Computed values

Formula	Space group	System	Method	Remark	Result	measured
ordered Sn0.5Si0.5O2(001) slab	P21	9.4 Å film	HSE06@PBE	-	ionization potential 9.55 eV	-
ordered Si2.5Ge0.5C2	Imm2	-	r²SCAN	-	lattice constant a 3.156 Å; lattice constant b 16.43 Å; lattice constant c 4.596 Å	-
W3MoSe7Te	Cm	substitutional In impurity at the W site (In_{W}) (site 1 of 3), 1 in 6	rVV10	-	lattice constant a 27.77 Å; lattice constant b 3.407 Å; lattice constant c 5.937 Å; mean distance from the doped site to its 6 nearest neighbours 2.800 Å; change in volume per atom 3.632 %	-
orthorhombic tungsten hemicarbide(001) slab	-	10.4 Å film	PET-OMAD-S (machine-learned potential)	-	surface energy 3.44 J/m²	-
low cristobalite (silicon(IV) oxide)	-	(001) facet, 8.8 Å film	HSE06@PBE	-	ionization potential 9.50 eV	SiO2 (amorphous): ionisation energy 9.4 eV
hexagonal lanthanum trichloride(0001) slab	P63/m	4.4 Å film	HSE06@PBE	-	ionization potential 9.25 eV	-
Li2AlInSe4	I-4	-	PBEsol	-	formation energy -0.95 eV per atom	-
TiPtSi2	Pmn21	-	PET-OMat-S (machine-learned potential)	-	formation energy -0.58 eV per atom	-
TeO2	P43212	-	PBE	-	lattice constant a 4.976 Å; lattice constant c 7.629 Å	a = 4.81, c = 7.613 Å (paratellurite, tetragonal)
hafnium germanate (HfGeO4)	Cmmm	-	MACE-MPA-0 (machine-learned potential)	-	volume 11.2 Å³ per atom	HfGeO4 (I41/a): volume 10.34 Å³/atom (diffraction)
ordered NbS1.5Te0.5	Pmn21	-	PBEsol	-	density of states within about 0.4 eV of the Fermi level 0.658 states/eV per atom	-
Nb2CN	C2/m	-	PET-OMat-S (machine-learned potential)	-	volume 11.3 Å³ per atom	-
orthorhombic ZnGeN2	Pna21	(100) surface, 13.8 Å film	PBEsol	-	electron affinity 4.55 eV	-
příbramite (CuSbSe2)	Pnma	(010) surface, 8.1 Å film	PBE	-	calculated smallest direct gap 0.937 eV	-
wurtzite InN	P63mc	C substituting for N, 25% C	HSE06	doubtful	net spin moment of the cell 0.206 μB; largest spin moment on one atom 0.106 μB	-
Ti2HfCN2	I4/mmm	(110) surface, 8.9 Å film	revPBE	-	density of states within about 0.2 eV of the Fermi level 0.309 states/eV per atom	-